First-principles data

Q: What does r²SCAN give for C6H7N3O3 [P2_1/c]?
A: The calculated band gap is 3.4 eV.

Task: estimate the HSE result for UCuSn [P6_3/mmc].
Answer: calculated band gap 0.0 eV
Experiment gives it a band gap of 0 eV (CaIn2 type, a metal, no gap).

Task: estimate the HSE result for HfSiGe2O8 [P-1] (P-1 order with 50% unlike pairs).
Answer: calculated band gap 4.4 eV

Q: What does HSE give for NdNiBi [F-43m]?
A: The calculated band gap is 0.0 eV.

Q: What does rMS-RPBEl give for Pd2Sn3 [P63/mmc]?
A: The calculated band gap is 0.0 eV.

Task: estimate the r²SCANh result for ordered BeGe0.5Si0.5Sb2 [I-4].
Answer: calculated band gap 0.6 eV

Task: estimate the GGA-PBEsol result for Sc3CoPt2 [P4/mmm] (biaxially strained by -1.5% in the (001) plane).
Answer: calculated band gap 0.0 eV

Task: estimate the HSE result for ordered CdSnP0.5Sb1.5 [C2] (biaxially strained by +1.2% in the (001) plane).
Answer: calculated band gap 0.2 eV

Task: estimate the HSE result for MgSc2GeN4 [I-42m].
Answer: calculated band gap 4.0 eV

Task: estimate the HSE result for Zr2PbP [P63/mmc] (-1.5% biaxial strain in the (10-10) plane).
Answer: calculated band gap 0.0 eV

Q: What does optB88-vdW give for Y4Hf3 [I4/mmm] (biaxially strained by +1% in the (001) plane)?
A: The calculated band gap is 0.0 eV.

Task: estimate the CAM-B3LYP+SOC result for SrPbCr2O8 [I-4m2].
Answer: calculated band gap 6.8 eV

Task: estimate the HSE result for LaVO3 [Imma] (remark: doubtful).
Answer: calculated band gap 2.3 eV
Measurements on LaVO3 (Pnma) find an optical gap of 1.1 eV (at an unstated temperature).

Task: estimate the HSE06@PBE result for Ba2HfO4 [I4/mmm] (-1% biaxial strain in the (110) plane).
Answer: calculated band gap 5.0 eV

Task: estimate the PBE0 result for In4SiS4 [Cc].
Answer: calculated band gap 1.6 eV

Q: What does r²SCAN give for Sn2Te5 [C2/m]?
A: The calculated band gap is 0.5 eV.

Task: estimate the AM05 result for stannite Cu2HgSnSe4 [I-42m] (-2% biaxial strain in the (001) plane).
Answer: calculated band gap 0.0 eV
When unstrained Cu2HgSnSe4 (stannite, I-42m) is measured, the band gap is 0.17 eV (300 K, direct).

Q: What does AM05 give for Ni2CoAl5 [Imm2]?
A: The calculated band gap is 0.0 eV.

Task: estimate the HSE06+D3 result for CdBi2S4 [R-3m] (uniaxial [1-100] strain of +1.5%).
Answer: calculated band gap 1.7 eV

Q: What does DD-r²SCANH give for Mg4SSe2Te [Aem2]?
A: The calculated band gap is 3.4 eV.

Task: estimate the HSE result for SnGe4Se5 [Immm] (-1% uniaxial strain along [001]).
Answer: calculated band gap 0.0 eV

Q: What does HSE give for C5FeS5 [C2/c]?
A: The calculated band gap is 2.8 eV.

Q: What does HSE06+D3 give for N [P6_3/mmc]?
A: The calculated band gap is 9.2 eV.
When N2 (Pa-3) is measured, the optical gap is 8.5 eV (film, 6 K, VUV absorption).

Task: estimate the MS-PBEl result for Bi2Ge3O9 [P6_3/m] (biaxially strained by +1% in the (0001) plane).
Answer: calculated band gap 3.4 eV